(11-2)-oriented monoclinic SrLaC4 surface [C2/m] by r2SCAN meta-GGA → surface energy γ 0.54 J m-2
orthorhombic V2Fe4GeSi [Pmmm] by r2SCAN meta-GGA → calculated band gap 0.00 eV
tetragonal LaAsO4 (lanthanum arsenate) [I41/amd], temperature: 300 by Boltzmann equation in r2SCAN → directionally averaged lattice thermal conductivity κL at room temperature from the r2SCAN phonon BTE 9.22 W/mK, lattice thermal conductivity along the least conductive direction at room temperature (r2SCAN) 7.90 W/mK, r2SCAN Boltzmann-transport lattice thermal conductivity anisotropy (highest/lowest direction) at room temperature 1.48, ⟨Γ/ω⟩ (phonon BTE, r2SCAN, 300 K) 1.33 %, r2SCAN BTE coherent share of κ_lat at room temperature 3.40 %
tetragonal NdZn2Si2 [I4/mmm] by r2SCAN meta-GGA → heat of formation -0.42 eV per atom
Ni5Ti3O12 [R-3] by r2SCAN+U (remark: the magnetic order is undecided) → net spin moment 0.20 μ_B/atom
AlTiN2 [P4/mmm] by r2SCAN+rVV10, from the optical spectrum → ħω_p (Drude) 6.05 eV
(100)-oriented tetragonal LuHfPt2Sn2 surface [I-42d] by r2SCAN meta-GGA → vacuum work function 4.23 eV
spinel zinc cobaltite, temperature: 300 by Boltzmann equation in the hybrid HSE06 → average κL at room temperature (HSE06, BTE) 64.51 W/mK, phonon thermal conductivity κph at room temperature in the direction of poorest heat conduction, calculated with HSE06 64.5 W/mK, κL anisotropy (max/min) at room temperature from the HSE06 phonon BTE 1.00, HSE06 mean relative line width of the phonon modes at room temperature from the Peierls-Boltzmann equation 0.31 %, coherence fraction κC/κL at room temperature (HSE06, BTE) 1.08 %
hexagonal Hf3BeB5 [P-62m] by r2SCAN meta-GGA → density ρ 10.74 g/cc, energy relative to the most stable decomposition products -17 meV atom⁻¹, cohesive energy of the solid 6.94 eV per atom, D(EF) 0.18 per eV per atom
hexagonal Sc4Si7 [P-6m2] by r2SCAN, from the optical spectrum → ħω_p (Drude) 3.10 eV
(301)-oriented tetragonal Mg2Ga4Sn surface [I4/mmm] by r2SCAN meta-GGA → surface energy γ 0.65 J m-2
SiSe2 [I-42d] by r2SCAN meta-GGA → density ρ 3.89 g/cc, energy relative to the most stable decomposition products 17 meV atom⁻¹, cohesive energy of the solid 3.75 eV per atom [experiment: SiSe2 (phase not stated): density = 3.665 g/cm³, cohesive energy = 3.61 eV per atom (heats of formation)]
monoclinic Cr2O3 (chromia) [C2/m] by r2SCAN+U → cell volume per atom 10.3 Å³ per atom [experiment: Cr2O3 (R-3c): volume = 9.64 Å³/atom (298 K, diffraction)]
monoclinic KCaCrO4F [P21/c] by r2SCAN meta-GGA → net spin moment 0.00 μ_B/atom
monoclinic RbCdAlTe3 [C2/c] by HSE06 hybrid DFT → calculated band gap 2.50 eV
orthorhombic FeCo3Ni2 [Cmmm] by r2SCAN meta-GGA → net spin moment 1.62 μ_B/atom